Calculated properties

| Formula | Symmetry | Method | Remark | Highest-frequency Γ mode without LO–TO splitting [cm^-1] | expt. |
|---|---|---|---|---|---|
| sellaite (magnesium fluoride) | - | vdW-DF3-opt2 | without LO-TO splitting | 503 | highest zone-centre phonon 515 cm⁻¹ (polarized Raman scattering at room temperature) |
| Nb₃Br₈ (triniobium octabromide) | R3̄m | r2SCAN+rVV10, harmonic | without LO-TO splitting | 308 | highest zone-centre phonon 310 cm⁻¹ (300 K, polarized Raman scattering) |
| NaNO₂ (sodium nitrite) | Imm2 | revPBE | without LO-TO splitting | 1300 | highest zone-centre phonon 1320 cm⁻¹ (ferroelectric, 298 K, nu1 internal mode, A1; only TO frequencies listed) |
| rock-salt strontium sulfide | Fm3̄m | DFT-PBEsol | without LO-TO splitting | 184 | zone-centre TO phonon 194 cm⁻¹ (NaCl type) |
| WOCl₄ (tungsten oxytetrachloride) | I4 | rev-vdW-DF2 | without LO-TO splitting | 773 | - |
| trippkeite copper(II) metaarsenite | - | r2SCAN+D4 | without LO-TO splitting | 787 | highest zone-centre phonon 810 cm⁻¹ (micro-Raman) |
| ZnTe (zinc telluride) | F4̄3m | HSE06+D3 | without LO-TO splitting | 190 | highest zone-centre phonon 176.8 cm⁻¹ (inelastic neutron scattering at room temperature) |
| delafossite copper gallium oxide | R3̄m | revTPSS | without LO-TO splitting | 702 | highest zone-centre phonon 729 cm⁻¹ (rhombohedral delafossite, Raman spectroscopy) |
| Ti2AlC MAX phase | P63/mmc | optB88-vdW | without LO-TO splitting | 637 | - |
| ErPO₄ (erbium phosphate) | I4₁/amd | SCAN | without LO-TO splitting | 1067 | highest zone-centre phonon 1060 cm⁻¹ (single crystal, 295 K, polarised Raman scattering) |
| B1 niobium carbide | - | PBE+D3 | without LO-TO splitting | 542 | zone-centre TO phonon 17 THz (zone-centre optical mode, TO and LO not distinguished) |
| FePS3 | C2/m | RPBE | without LO-TO splitting | 545 | highest zone-centre phonon 579 cm⁻¹ (single crystal, 295 K, Raman) |